At the r²SCAN level, MgCa2H6 (#164) shows a volume of 10.3 Å3/atom.

At the LDA level, 3R-molybdenum diselenide (#160) shows a volume of 19.6 Å3/atom.

At the SOGGA level, hcp Ni (P63/mmc) shows a volume of 10.3 Å3/atom. When Ni (Fm-3m) is measured, the volume is 10.94 Å³/atom (293 K, diffraction).

According to PET-OMat-S (machine-learned potential), Al2PtCuCo (#31) (2 + 2 superlattice) has a volume of 13.4 Å3/atom.

At the EAM (force field) level, Pd3Pt4Fe (#139) shows a volume of 14.3 Å3/atom.

At the SOGGA level, Pd3Pt2Co2Fe (#107) (1 + 1 superlattice) shows a volume of 13.2 Å3/atom.

At the HSE06 level, CaLaTeSe (P4/mmm) (3 + 3 superlattice) shows a volume of 30.3 Å3/atom.

At the PBEsol level, Fe2SiSe (Cmcm) shows a volume of 13.1 Å3/atom.

At the PBEsol level, A15 RhCr3 shows a volume of 11.9 Å3/atom.

At the PBEsol level, ZrTl3Cd3 (R-3m) (1 + 1 superlattice) shows a volume of 24.6 Å3/atom.

According to PET-OMat-S (machine-learned potential), CoPt3Fe2 (#123) has a volume of 13.8 Å3/atom.

According to PBEsol, antiperovskite Sr3SnO (Pm-3m) has a volume of 26.4 Å3/atom.

At the PBEsol level, ScAgS2 (#122) shows a volume of 23.2 Å3/atom.

At the r²SCAN level, L12 SnPt3 shows a volume of 16.4 Å3/atom. When it is measured, the volume is 16.00 Å³/atom (diffraction).

According to optPBE-vdW, CrFeIr6 (P4/mmm) (1 + 1 superlattice) has a volume of 14.1 Å3/atom.

At the r²SCAN level, Nb2V2PdIn (Cmmm) (1 + 1 superlattice) shows a volume of 16.4 Å3/atom.

According to HSE06, AuCsSeS (#10) (4 + 4 superlattice) has a volume of 31.8 Å3/atom.

At the MACE-MPA-0 (machine-learned potential) level, CsAuS2 (P4/mbm) shows a volume of 31.8 Å3/atom.

At the rev-vdW-DF2 level, ordered Ba0.5Sr0.5At2 (#164) (2 + 2 superlattice) shows a volume of 51.0 Å3/atom.

According to PBEsol, LaAg2In2 (I4/mmm) has a volume of 23.9 Å3/atom.

At the PET-OMat-S (machine-learned potential) level, ScAgCdP2 (P3m1) shows a volume of 19.6 Å3/atom.

At the PET-OMat-S (machine-learned potential) level, PtV5 (#65) shows a volume of 13.7 Å3/atom.

At the r²SCAN level, ZnSiSbAs (#24) (1 + 1 superlattice) shows a volume of 24.4 Å3/atom.

According to PET-OMat-S (machine-learned potential), WLi2S3 (#167) has a volume of 15.3 Å3/atom.

At the LDA level, silicon diselenide (#122) shows a volume of 24.4 Å3/atom. When SiSe2 (Ibam) is measured, the volume is 28.25 Å³/atom (diffraction).

According to r²SCAN, PtSi2 (#225) has a volume of 16.0 Å3/atom.

According to PBEsol, Sc3LaAs2P2 (#35) (2 + 2 superlattice) has a volume of 21.1 Å3/atom.

At the MS1 level, TlAlPSb (Pmm2) shows a volume of 28.5 Å3/atom.

At the r²SCAN level, NbScCN (#164) (4 + 4 superlattice) shows a volume of 11.3 Å3/atom.

At the HSE06 level, Mg4CdZnTi2 (#123) (2 + 2 superlattice) shows a volume of 18.8 Å3/atom.

According to HSE06, ordered Ag2In0.5Ga0.5 (#38) (1 + 1 superlattice) has a volume of 18.3 Å3/atom.

At the MACE-MPA-0 (machine-learned potential) level, Sn4RbCs3Sb4 (#8) shows a volume of 40.8 Å3/atom.